{"formula": "GdYPt₂Bi₂", "sg": "R3m", "xc": "hybrid DFT (HSE06)", "calculated Eg [eV]": 0.00}
{"formula": "SiO₂", "sg": "P6₂22", "case": "biaxially strained by -1% in the (0001) plane", "xc": "HSE06@PBE", "calculated Eg [eV]": 7.45, "lab value": "unstrained SiO2 (quartz, P3121): band gap 9.0 eV (approximate)"}
{"formula": "Y2CoGa8", "sg": "P4/mmm", "xc": "r²SCAN+rVV10", "calculated Eg [eV]": 0.00}
{"formula": "MgZnO2", "sg": "P4/mmm", "case": "+1.5% biaxial strain in the (001) plane", "xc": "GW (G0W0 from PBE)", "calculated Eg [eV]": 2.96, "lab value": "MgZnO2 (alloy, P63mc): band gap 4.5 eV (film)"}
{"formula": "SnWO₅", "sg": "Pmn2₁", "case": "constrained to the TiWO₅ lattice", "xc": "DFT-PBEsol", "calculated Eg [eV]": 0.78}
{"formula": "Mn₂NiO₃", "sg": "P-3m1", "xc": "DFT-PBE", "calculated Eg [eV]": 0.00}
{"formula": "WMo3Se8", "sg": "P-6m2", "case": "+1% uniaxial strain along [1-100]", "xc": "DFT (LDA)", "calculated Eg [eV]": 0.69}
{"formula": "HfZrSi₂O₈", "sg": "I-4m2", "case": "biaxially strained by +1.5% in the (001) plane", "xc": "PBE0@PBE", "calculated Eg [eV]": 7.73}